Calculated properties

Formula; Symmetry; Case; Theory; Remark; Result; measured
Mo2WSe4Te2; P3m1; uniaxial strain ε = +2.4% along [11-20]; HSE06+D3; -; "lattice constant a 3.341 Å; lattice constant c 20.73 Å; density 7.736 g/cm³; mean distance to the nearest neighbour 2.567 Å; shortest distance from Te to its first shell of neighbours 2.664 Å; longest distance from Te to its first shell of neighbours 2.681 Å"; -
Ge4SiC5; R3m; at 8 GPa; r2SCAN+rVV10; -; "lattice constant a 2.996 Å; lattice constant c 43.99 Å; density 5.515 g/cm³; mean distance to the nearest neighbour 1.865 Å; shortest distance from Si to its first shell of neighbours 2.394 Å; longest distance from Si to its first shell of neighbours 2.394 Å"; -
Mo2CoB2; Immm; -; r2SCAN; -; "lattice constant a 3.157 Å; lattice constant b 4.543 Å; lattice constant c 7.083 Å; density 8.906 g/cm³; mean distance to the nearest neighbour 2.089 Å"; a = 3.166, b = 4.568, c = 7.091 Å (powder XRD, on the paper's own axes)
GeS2; P42/nmc; -; rVV10; -; "lattice constant a 3.540 Å; lattice constant c 10.88 Å; density 3.331 g/cm³; mean distance to the nearest neighbour 2.279 Å"; "a = 3.469, c = 10.975 Å (powder, Rietveld refinement); GeS2 (orthorhombic, Fdd2): density 3.01 g/cm³"
NiLaO2; P4/mmm; -; r2SCAN; -; "lattice constant a 3.947 Å; lattice constant c 3.375 Å; density 7.253 g/cm³; mean distance to the nearest neighbour 2.129 Å; shortest distance from La to its first shell of neighbours 2.596 Å; longest distance from La to its first shell of neighbours 2.596 Å"; a = 3.958, c = 3.363 Å (infinite-layer tetragonal, 300 K, powder XRD)
Zr3S2Te4; P3m1; -; r2SCAN+D3(BJ); -; "lattice constant a 3.872 Å; lattice constant c 19.47 Å; density 5.571 g/cm³; mean distance to the nearest neighbour 2.752 Å"; -
AlGa6Mg; P4/mmm; at a pressure of 7.5 GPa; r2SCAN; doubtful: the k-mesh, or the interpolation on it, may be too coarse; "lattice constant a 3.909 Å; lattice constant c 8.295 Å; mean distance to the nearest neighbour 2.764 Å; shortest distance from Mg to its first shell of neighbours 2.764 Å; longest distance from Mg to its first shell of neighbours 2.863 Å"; -
Mn8Ge; I4/mmm; -; r2SCAN; -; "lattice constant a 7.450 Å; lattice constant c 3.512 Å; density 8.725 g/cm³; mean distance to the nearest neighbour 2.357 Å; shortest distance from Mn to its first shell of neighbours 2.328 Å; longest distance from Mn to its first shell of neighbours 2.636 Å"; -
ZnCoBa2O2S2; P3m1; +2.4% equibiaxial strain in (0001); r2SCAN; -; "lattice constant a 4.149 Å; lattice constant c 11.64 Å; density 4.738 g/cm³; mean distance to the nearest neighbour 2.190 Å; shortest distance from O to its first shell of neighbours 1.838 Å; longest distance from O to its first shell of neighbours 1.880 Å"; -
Hf2GaRbO6; P4/mmm; at a pressure of 5 GPa; r2SCAN; -; "lattice constant a 5.910 Å; lattice constant c 4.007 Å; density 7.217 g/cm³; mean distance to the nearest neighbour 2.048 Å; shortest distance from Ga to its first shell of neighbours 1.903 Å; longest distance from Ga to its first shell of neighbours 1.903 Å"; -
Cu4NaS4; P-3m1; -; r2SCAN; -; "lattice constant a 3.795 Å; lattice constant c 12.06 Å; density 4.474 g/cm³; mean distance to the nearest neighbour 2.288 Å"; a = 3.83, c = 12.07 Å
Cd6S5Te; R3; at a pressure of 6 GPa; HSE06; -; "lattice constant a 7.131 Å; lattice constant c 20.15 Å; density 5.402 g/cm³; mean distance to the nearest neighbour 2.498 Å; shortest distance from Cd to its first shell of neighbours 2.462 Å; longest distance from Cd to its first shell of neighbours 2.723 Å"; -
Ti3GeN2; P63/mmc; -; r2SCAN; -; "lattice constant a 3.004 Å; lattice constant c 17.88 Å; density 5.807 g/cm³; mean distance to the nearest neighbour 2.201 Å; shortest distance from Ge to its first shell of neighbours 2.697 Å; longest distance from Ge to its first shell of neighbours 3.004 Å"; -
Mo2TaNbAs6; Cm; at 12 GPa; r2SCAN; -; "lattice constant a 13.23 Å; lattice constant b 3.213 Å; lattice constant c 9.624 Å; density 9.055 g/cm³; mean distance to the nearest neighbour 2.486 Å; shortest distance from Nb to its first shell of neighbours 2.531 Å"; -
Ge2SiC; R3m; -; r2SCAN; -; "lattice constant a 3.550 Å; lattice constant c 35.54 Å; density 4.760 g/cm³; mean distance to the nearest neighbour 2.098 Å"; -
ScY3O6; R-3; uniaxial strain ε = +3% along [0001]; HSE06; -; "lattice constant a 9.333 Å; lattice constant c 11.29 Å; density 4.771 g/cm³; mean distance to the nearest neighbour 2.160 Å; shortest distance from O to its first shell of neighbours 2.115 Å; longest distance from O to its first shell of neighbours 2.363 Å"; -